At the PBEsol level, Al4Cu3Ni5 (#156) shows an E_f of -0.42 eV per atom. At the rev-vdW-DF2 level, AgGaO2 (P4/mmm) shows a mean density of states in a window of roughly ±0.2 eV centred on EF of 0.214 states/eV per atom and a mean Fermi speed of 1.979 10⁵ m/s. According to r2SCAN, Ni4P3S5 (#146) has a mean density of states in a window of roughly ±0.4 eV centred on EF of 0.539 states/eV per atom. According to EAM (force field), AgCo2 (#139) ((001) biaxial strain, ε = -2.4%) has a volume of 13.2 Å³/atom. At the PET-OMat-S (machine-learned potential) level, Ni3Mn2CrP3 (#38) ((010) biaxial strain, ε = -1%) shows a strain energy of 1.797 meV/atom and a ⟨σ∥⟩ (tension positive) of -2.509 GPa. According to PET-OMAD-S (machine-learned potential), Si5C4Ge (Cm) (+1% uniaxial strain along [100]) has a volume of 12.0 Å³/atom. At the LDA level, SnVS3Se (#11) shows a mean density of states in a window of roughly ±0.4 eV centred on EF of 0.594 states/eV per atom, a spin polarization ratio near the Fermi energy of 38.41 % and a largest local spin magnetic moment μ_spin of 0.924 μB. At the PBEsol level, KH2N (#82) (2 GPa) shows a volume of 15.9 Å³/atom. In experiments on KH2N (P21/m) at ambient pressure, the volume is 13.86 Å³/atom (diffraction). At the PBE level, Zr2CN (#69) shows a volume of 12.7 Å³/atom. At the LDA level, Sn6Fe6Sc (#191) shows a total magnetic moment per atom of 0.93 Bohr magnetons per atom. At the PBEsol+D3(BJ) level, LiC (#142) shows a volume of 11.2 Å³/atom. Experiment gives LiC (Immm) a volume of 11.99 Å³/atom (diffraction). At the PBE level, a sheet of GaS (-0.8% uniaxial strain in its plane, at right angles to a shortest lattice vector) shows an electron affinity (EA) of 3.76 eV. According to rev-vdW-DF2, ordered HgSe0.2Te0.8 (#139) has an elastic modulus C33 of 77.49 GPa, an elastic modulus C44 of 13.36 GPa, a polycrystalline Poisson's ratio ν (Hill average) of 0.329, a longitudinal sound velocity vl (polycrystalline) of 2.829 km s⁻¹, a polycrystalline transverse sound velocity of 1.427 km s⁻¹ and a Debye temperature from elastic constants of 156.4 K. At the mBJ level, ZnAg2O2 (#14) shows a hole effective mass (harmonic mean over directions) of 0.880 m_0. At the PBEsol level, SnO (#225) shows a longitudinal sound velocity vl (polycrystalline) of 4.435 km s⁻¹, a polycrystalline transverse sound velocity of 1.832 km s⁻¹ and a Debye temperature from elastic constants of 245.2 K. In experiments on SnO (P4/nmm), the Debye temperature is 204 K (crystalline, from Sn-119 recoil-free fraction, Mossbauer f-factor). According to r2SCAN, tetragonal LaC2 (#139) (uniaxial strain ∥ [001]: +1.6%, transverse dimensions constant) (remark: without LO-TO splitting) has a top zone-centre optical mode of 1667 cm^-1. According to r²SCAN+rVV10+SOC, a nanosheet of PbO (biaxially strained in plane by +1.5%) has a calculated direct band gap of 2.961 eV. According to PBE, NiMn2Ca (#12) has a volume of 16.9 Å³/atom. According to LDA, TiIn2CoN4 (#187) has a total magnetic moment per atom of 0.28 Bohr magnetons per atom. According to vdW-DF, TaHfC2 (#115) (under biaxial strain of +2% in the (100) plane, other dimensions fixed) has a calculated Eg of 0.00 eV. According to PBEsol, Hg3Cu3P4 (#215) has a mean density of states in a window of roughly ±0.2 eV centred on EF of 0.628 states/eV per atom. At the rev-vdW-DF2 level, Fe2PBr (P3m1) (remark: not the ground state) shows a mean density of states in a window of roughly ±0.2 eV centred on EF of 0.972 states/eV per atom, a mean Fermi speed of 0.788 10⁵ m/s and a largest local spin magnetic moment μ_spin of 1.993 μB. At the PBEsol level, ordered Ga0.25Al0.75N (#215) ((001) biaxial strain, ε = -1.6%) (remark: without LO-TO splitting) shows a top zone-centre optical mode of 721 cm^-1. According to HSE06@PBE, HfZrGe2O8 (I-4) (-4.5% biaxial strain in the (001) plane, other dimensions held) has a calculated direct band gap of 6.855 eV.